Calculated properties

L12 PdCu3, -1% strain applied along the [111] axis | DFT-HSE06 | average volume per atom 12.8 A^3/atom; vs expt.: unstrained PdCu3 (Pm-3m): volume = 12.56 Å³/atom (diffraction)